Calculated properties

BBaNaO3 (C2/m, No. 12)
functional: DFT (PBE)
volume per atom: 13.9 Å³/atom
expt.: volume 13.52 Å³/atom (296 K, diffraction)

CoCuGa2Zn (P3m1, No. 156)
functional: DFT (r2SCAN)
volume per atom: 13.8 Å³/atom

Al2MgTe4 (P3m1, No. 156)
functional: vdW-DF3-opt2
volume per atom: 30.9 Å³/atom

AcPtSi (I41md, No. 109)
functional: DFT (r2SCAN)
volume per atom: 23.8 Å³/atom

CNV2 (R-3m, No. 166)
functional: r2SCAN+rVV10
volume per atom: 8.8 Å³/atom

InLa2 (P63/mmc, No. 194), treated as non-magnetic
functional: r2SCAN+rVV10
volume per atom: 32.2 Å³/atom

LuPd (Pnma)
functional: DFT (r2SCAN)
volume per atom: 20.8 Å³/atom
expt.: LuPd (Pm-3m): volume 20.04 Å³/atom (diffraction)

BaZn (Pm-3m, No. 221)
functional: DFT (PBE)
volume per atom: 34.5 Å³/atom

Rh3Th7 (P63mc, No. 186)
functional: DFT (r2SCAN)
volume per atom: 27.3 Å³/atom
expt.: volume 27.40 Å³/atom (diffraction)

BaH4Mg (Cmcm, No. 63)
functional: DFT (r2SCAN)
volume per atom: 13.5 Å³/atom

PPb2Pt6 (I4/mmm, No. 139)
functional: DFT (r2SCAN)
volume per atom: 18.0 Å³/atom

BeCaO2 (I-42d, No. 122)
functional: r2SCAN+rVV10
volume per atom: 10.0 Å³/atom

InPt2Zr2 (P4/mbm, No. 127)
functional: DFT (r2SCAN)
volume per atom: 19.5 Å³/atom

AuH2K (R-3m, No. 166)
functional: DFT (r2SCAN)
volume per atom: 21.5 Å³/atom

InNi2Sc2 (P4/mbm, No. 127)
functional: DFT (r2SCAN)
volume per atom: 16.9 Å³/atom

TaW (P4/nmm, No. 129)
functional: DFT (PBE)
volume per atom: 17.1 Å³/atom

LaSbZr (I4/mmm, No. 139)
functional: r2SCAN+rVV10
volume per atom: 28.0 Å³/atom

As6Ni7Sb2 (P-3m1, No. 164)
functional: DFT (r2SCAN)
volume per atom: 15.6 Å³/atom

TiNb7B8S8 (P3m1)
functional: DFT (r2SCAN)
volume per atom: 14.5 Å³/atom

BaCu2AsF (R-3m)
functional: hybrid DFT (HSE06)
volume per atom: 18.8 Å³/atom

NiSbZn (F-43m, No. 216)
functional: DFT (PBE)
volume per atom: 17.6 Å³/atom

AlNaSi (P63/mmc, No. 194)
functional: DFT (PBE)
volume per atom: 23.7 Å³/atom
expt.: AlNaSi (P4/nmm): volume 21.03 Å³/atom (diffraction)

CsPb4Pt (P4/nbm, No. 125)
functional: DFT (PBE)
volume per atom: 36.9 Å³/atom

CrVO4-type InO4P (Cmcm, No. 63)
functional: DFT (r2SCAN)
volume per atom: 12.2 Å³/atom
expt.: volume 11.75 Å³/atom (diffraction)

AuNiSb2 (P-3m1, No. 164)
functional: DFT (r2SCAN)
volume per atom: 20.4 Å³/atom

KRbS (Pnma, No. 62)
functional: r2SCAN+rVV10
volume per atom: 31.6 Å³/atom

O6RaSn2Sr (Fm-3m, No. 225)
functional: DFT (r2SCAN)
volume per atom: 14.0 Å³/atom

Li2Rh7Sr3 (R-3m, No. 166)
functional: DFT (r2SCAN)
volume per atom: 18.1 Å³/atom

ordered CaZr0.5Ti0.5O3 (R3, No. 146)
functional: DFT (r2SCAN)
volume per atom: 12.3 Å³/atom

SnF2 (Fm-3m)
functional: DFT (r2SCAN)
volume per atom: 16.5 Å³/atom
expt.: SnF2 (P212121): volume 18.11 Å³/atom (diffraction)

AcBeGe (P-6m2, No. 187)
functional: DFT (r2SCAN)
volume per atom: 22.8 Å³/atom

GeScSr (I4/mmm, No. 139)
functional: DFT (PBE)
volume per atom: 27.6 Å³/atom